* monoclinic zirconia (ZrO2) (C2/m), (010)-oriented surface, 16.3 Å film: HSE06 hybrid DFT theoretical E_g^dir 5.388 eV [experimental value: bulk ZrO2 (monoclinic, P21/c): smallest direct gap = 5.3 eV (electron energy loss spectroscopy)]
* cubic MoCoGa (F-43m): HSE06 hybrid DFT theoretical E_g^dir 0.319 eV, harmonic average of the effective mass of holes over crystal directions 0.083 m_e
* tetragonal zinc tantalate (ZnTa2O6) (P42/mnm): r2SCAN meta-GGA theoretical E_g^dir 3.392 eV [experimental value: ZnTa2O6 (Pbcn): band gap = 4.36 eV]
* (100) orthorhombic ordered In0.2Ga0.8Sb surface (Imm2), 6.6 Å film: DFT (PBEsol) (remark: doubtful: the gap is so narrow that the bands may be crossed or inverted) theoretical E_g^dir 0.246 eV
* (100) tetragonal KNa2VO4 surface (I-42m), 8.6 Å film: r2SCAN meta-GGA theoretical E_g^dir 3.862 eV
* (100) orthorhombic ordered PbSe0.5Te0.5 surface (Pmmn), 17.7 Å film: DFT (PBEsol) theoretical E_g^dir 0.480 eV [experimental value: bulk PbSe0.5Te0.5 (alloy, Fm-3m): band gap = 0.3 eV (300 K, optical gap)]
* (11-20) trigonal BeCdSSe surface (P3m1), 5.7 Å film: HISS theoretical E_g^dir 3.521 eV
* Sb2STe2 (Pm), sheet, 1 layer: HSE06+D3 theoretical E_g^dir 1.400 eV, harmonic average of the effective mass of holes over crystal directions 0.481 m_e